Computed values

formula & symmetry & method & average volume per atom [A^3/atom] & experiment \\
\hline
MnAlGe & Cm & DFT-r2SCAN & 14 & MnAlGe (P4/nmm): volume = 15.15 Å³/atom (diffraction) \\
AcCuMgSe$_3$ & P2$_1$/m, monoclinic & DFT-r2SCAN & 24 & - \\
LaLuNi$_2$Si$_4$ & Amm2, orthorhombic & DFT-r2SCAN & 17 & - \\
YCu9Ga2 & I41/amd & DFT-r2SCAN & 14 & - \\
Cs$_2$Zn$_3$GeAs$_4$ & C222, orthorhombic & r²SCAN+rVV10 & 26 & - \\
Ca$_8$IrPt$_2$ & Cm, monoclinic & DFT-r2SCAN & 30 & - \\
Li3MnCl6 & P21/c & r²SCAN+U & 20 & - \\
Ba$_2$SrMg$_2$ & Cmmm, orthorhombic & DFT-r2SCAN & 45 & - \\
La$_2$HfRh$_3$As$_4$ & P$\bar{4}$m2, tetragonal & DFT-r2SCAN & 20 & - \\
La2CoS & Cmcm & r²SCAN+rVV10 & 26 & - \\
Ca$_5$Ir & Pnma, orthorhombic & DFT-r2SCAN & 34 & - \\
Ge$_2$Sb$_2$Te$_5$ & Cm, monoclinic & r²SCAN+rVV10 & 31 & - \\